Calculated properties

When Na<sub>2</sub>YAgBr<sub>6</sub> (#225) is calculated with PBEsol, the volume per atom is 32.9 Å³ per atom. When Ni5In4Sn (Cm) is calculated with PET-OMat-S (machine-learned potential), the volume per atom is 17.0 Å³ per atom. When Ru<sub>4</sub>GeSi (#187) is calculated with PBEsol, the ρ is 10.47 g/cm3, the mean nearest-neighbour distance is 2.477 Å, the lattice parameter a is 4.198 Å, the lattice parameter c is 5.248 Å and the avg. 1NN shell distance (Ru site) is 2.682 Å. When Mo3ReS8 (Imm2) (+1.5% biaxial strain parallel to (010)) is calculated with PBE+D3(BJ), the volume per atom is 17.6 Å³ per atom. When PbSiP<sub>2</sub> (#156) is calculated with LDA (remark: doubtful: it includes the strain energy of another functional's geometry), the ΔE<sub>f</sub> is 0.08 eV atom⁻¹. Experiment gives unstrained Mn3PtN (Pm-3m) a volume of 12.53 Å³/atom (diffraction). When Mn<sub>3</sub>PtN (#115) (-2.4% isotropic strain within the (001) plane) is calculated with PET-OMat-S (machine-learned potential) (remark: doubtful), the volume per atom is 12.2 Å³ per atom. In the lab, CsGeI3 (R3m) shows a volume of 42.79 Å³/atom (293 K, diffraction). We ran r2SCAN on CsGeI<sub>3</sub> (cesium germanium iodide) (#62) and found that its volume per atom is 42.2 Å³ per atom. When AlBN<sub>2</sub> (#160) (+1% isotropic strain within the (0001) plane) is calculated with HSE06@PBE, the calculated minimum direct band gap is 5.455 eV. When Ta<sub>2</sub>AsP (#187) (62% unlike-species pairs, P-6m2 ordering) is calculated with PBE, the mean density of states in a window of roughly ±0.4 eV centred on E<sub>F</sub> is 0.188 states/eV per atom and the energy difference ΔE with respect to the P-6m2 arrangement having 25% dissimilar-atom pairs is 15.54 meV per atom. When Ni<sub>3</sub>Ag<sub>3</sub>Al<sub>2</sub> (#25) (+2% isotropic strain within the (001) plane) is calculated with PBE, the volume per atom is 14.4 Å³ per atom. We ran PBE on Be<sub>3</sub>InPBi<sub>2</sub> (#187) and found that its mean density of states in a window of roughly ±0.2 eV centred on E<sub>F</sub> is 0.361 states/eV per atom. When Sn<sub>3</sub>CdO<sub>4</sub> (#99) (with the lattice vectors of Sn<sub>3</sub>ZnO<sub>4</sub>) is calculated with LDA, the mean density of states in a window of roughly ±0.2 eV centred on E<sub>F</sub> is 0.068 states/eV per atom. When Nb6CN2 (P-3m1) is calculated with PBEsol (remark: doubtful: the average over energy may be far from the value at the Fermi level itself, and can even change the other way), the mean density of states in a window of roughly ±0.2 eV centred on E<sub>F</sub> is 0.415 states/eV per atom. We ran PBE on LiAl<sub>5</sub>S<sub>8</sub> (#216) and found that its volume per atom is 18.3 Å³ per atom. As measured, unstrained Ni3Sn4 (C2/m) has a volume of 17.86 Å³/atom (diffraction). When Ni3Sn4 (C2/m) (+1% biaxial strain in the (001) plane) is calculated with PBEsol, the volume per atom is 17.7 Å³ per atom. We ran r2SCAN on Cr<sub>2</sub>Cu<sub>2</sub>C (#123) (remark: not the ground state; doubtful: the run may have ended in a false, metastable or unconverged electronic or spin state) and found that its magnetic moment is 1.33 μ_B/atom. When Re<sub>2</sub>WMoTe<sub>8</sub> (#6) (under 1.5 GPa) is calculated with optB88-vdW, the calculated E<sub>g</sub> is 0.00 eV. We ran PET-OMat-S (machine-learned potential) on Li<sub>3</sub>VTe<sub>4</sub> (#221) and found that its lowest Γ-point phonon frequency excluding acoustic modes (imaginary reported as negative) is -67.26 1/cm. As measured, ZnSe (F-43m) has a band gap of 2.6 eV (300 K). When ZnSe (zinc selenide) is calculated with GW (G₀W₀@PBE), the calculated minimum direct band gap is 2.099 eV. We ran PBEsol on Co3Pt2Cu3Al8 (Pmm2) and found that its magnetic moment is 0.07 μ_B/atom. When Sn<sub>2</sub>C<sub>5</sub>Si (#160) is calculated with PET-OMAD-S (machine-learned potential), the bulk modulus B<sub>0</sub> is 149 GPa. We ran CHGNet 0.3.0 (machine-learned potential) on tetrataenite (NiFe) (-1% isotropic strain within the (001) plane) (remark: without LO-TO splitting) and found that its highest optical phonon frequency at Γ is 164 1/cm. We ran PBE on Ta2WPtSi4 (Pm) (+1.5% uniaxial strain along [010], other dimensions held) and found that its mean nearest-neighbour distance is 2.511 Å, its smallest first-neighbour distance of tungsten is 2.485 Å and its d<sub>max</sub> from W to its first coordination shell is 2.637 Å. When LiTaO3 (R3c) is measured, the volume is 10.57 Å³/atom (293 K, diffraction). We ran PET-OMat-S+D3(BJ) (machine-learned potential) on paraelectric lithium tantalate and found that its volume per atom is 10.7 Å³ per atom.